V₃CrSe₈ [R3̄m], Sb-on-Se substitution (Sb_Se) (next to 1 Cr and 2 V), 1/16 substitution | rVV10 (remark: doubtful) | cell length a: 6.806 Å | c lattice constant: 19.23 Å | avg. dopant–NN distance (3 neighbors): 2.808 Å | relative variation of the volume per atom: 1.593 %
Ti₃In [Pm3̄m], (111) facet, thickness t = 9.5 Å | GGA-PBEsol | surface energy per unit area: 1.83 J/m^2
Ti₂GeO₆ [C2/c], (010) facet, thickness t = 12.3 Å | GGA-PBEsol | surface energy per unit area: 1.46 J/m^2
GaSO₃H [P1̄] | HSE (remark: doubtful: it includes the strain energy of another functional's geometry) | formation energy from the elements: -1.11 eV atom⁻¹
AgBiSTe [P4/nmm], (100) facet, thickness t = 9.4 Å | HSE | calculated minimum direct band gap: 1.150 eV
TiCo₅ [Cmmm], (100) facet, thickness t = 3.5 Å | optB88-vdW (remark: doubtful: it includes the strain energy of another functional's geometry) | surface energy per unit area: 2.90 J/m^2
CuAg2InTiSe4 [P-42m] | r²SCAN (remark: doubtful: the cell and its end members may not have kept one structure) | Ag₃InTiSe₄–Cu₃InTiSe₄ mixing energy (P4̄3m endmembers as reference): -22.33 meV/atom
BeCu₂Br₄ [I4̄2m], (100) facet, thickness t = 5.6 Å | DFT-LDA | electron affinity: 3.57 eV
TiVO4 [Pmma], (100) surface, 3.8 Å film | r²SCAN | mean nearest-neighbor separation: 1.805 Å | z_max − z_min of the slab's atomic positions: 2.226 Å | closest atom–atom distance: 1.740 Å
Li5CrCl8 [Cmmm], neutral Cl vacancy (next to 5 Li), 28-atom cell, from the pure elements | GGA-PBEsol | ΔEf: 2.91 eV
Ag₂SnTe₃ [Fdd2], I-on-Te substitution (ITe) (site 1 of 3), 1/12 substitution | DFT-LDA (remark: doubtful: it includes the strain energy of another functional's geometry) | substitution energy: -0.18 eV
chalcopyrite MgSiAs₂, Au-on-Si substitution (AuSi), 10% Au-doped | HLE17 (remark: doubtful) | M_tot per cell: 2.996 Bohr magnetons | maximum spin magnetic moment on a single atom: 0.311 Bohr magnetons
TiPtNiZn [I4̄m2], (100) facet, thickness t = 3.8 Å | r²SCAN (remark: doubtful) | density of states N(E) averaged over approximately EF ± 0.2 eV: 0.414 states/eV per atom
Sc₆AsS₅ [C2/m] | GGA-PBEsol | formation energy from the elements: -1.93 eV atom⁻¹
Ba₃SiO₅ [I4/mcm] | DSH | calculated largest Eg near the Fermi energy: 6.555 eV | calculated gap between the highest occupied and lowest unoccupied levels: 6.555 eV
ZrTi₃V₂C₆ [C2/m], Fe-on-vanadium substitution (Fe_V), 1/6 substitution | HSE (remark: doubtful) | substitution energy: 3.33 eV
SrMg₁₁Pt [C2/m], La-on-Sr substitution (LaSr), 1/4 substitution | r²SCAN | density of states N(E) averaged over approximately EF ± 0.4 eV: 0.467 states/eV per atom
IrNi₂ [I4/mmm], (001) facet, thickness t = 10.3 Å | OFR2 | density of states N(E) averaged over approximately EF ± 0.2 eV: 1.688 states/eV per atom
BaSr₂Mg [C2/m], Mn-on-Mg substitution (MnMg), 1/8 substitution | HSE (remark: doubtful: it includes the strain energy of another functional's geometry) | substitution energy: 0.77 eV
Y2Ni4ZnAs3 [P-4m2], neutral Ni interstitial, 30-atom cell, from the pure elements | GGA-PBEsol | ΔEf: 1.98 eV
Ti₄NbGa₃ [I4/mcm] | HSE | density of states N(E) averaged over approximately EF ± 0.4 eV: 0.474 states/eV per atom | electron spin polarization in an energy window around EF: 4.96 % | maximum spin magnetic moment on a single atom: 0.673 Bohr magnetons
Si₂C [I4₁/amd] | GFN1-xTB (tight binding) | density of states N(E) averaged over approximately EF ± 0.4 eV: 0.184 states/eV per atom
V₄C₂PS [P6̄m2], (112̄0) facet, thickness t = 6.1 Å | DFT-LDA (remark: doubtful: it includes the strain energy of another functional's geometry) | surface energy per unit area: 2.73 J/m^2
CaSc₂Zn₉ [C2/m] | BLYP | density of states N(E) averaged over approximately EF ± 0.4 eV: 0.590 states/eV per atom
BaPd5Ga2 [Immm], (100) surface, 9.9 Å film | SOGGA | density of states N(E) averaged over approximately EF ± 0.2 eV: 0.325 states/eV per atom
Sr₂GaNbO₆ [I4/m] | r²SCAN | cell length a: 5.570 Å | c lattice constant: 7.937 Å | ρ_calc: 5.852 g/cc | mean nearest-neighbor separation: 2.114 Å | closest atom–atom distance: 1.980 Å; vs experimental value: a = 5.575 Å (X-ray powder diffraction)
Sc5PtAu4 [P4/mmm], (101) surface, 6.6 Å film | r²SCAN | mean nearest-neighbor separation: 2.732 Å | z_max − z_min of the slab's atomic positions: 5.585 Å | closest atom–atom distance: 2.590 Å
Ag₂₁AlSn₂ [Immm] | MACE-MPA-0 (machine-learned potential) | polycrystalline transverse sound velocity: 1.470 km s⁻¹ | θD from elastic constants: 187.2 K
Ba₂SrWO₆ [C2/m], (010) facet, thickness t = 9.0 Å | HSE | ionization energy: 6.06 eV
Ba₂SrAg [R3m], neutral missing Sr atom (VSr), 28-atom host supercell | vdW-DF-cx | density of states N(E) averaged over approximately EF ± 0.4 eV: 0.933 states/eV per atom
K₂NiCl₄ [I4/mmm], (001) facet, thickness t = 15.0 Å | PBEsol+DMFT | maximum PM-phase persistent d-shell moment: 1.880 Bohr magnetons | largest instantaneous d-electron local moment: 1.911 Bohr magnetons
Ag₂IrF₆ [P3̄1m], Pb-on-Ag substitution (PbAg), 1/6 substitution | HISS | M_tot per cell: 2 Bohr magnetons | maximum spin magnetic moment on a single atom: 0.434 Bohr magnetons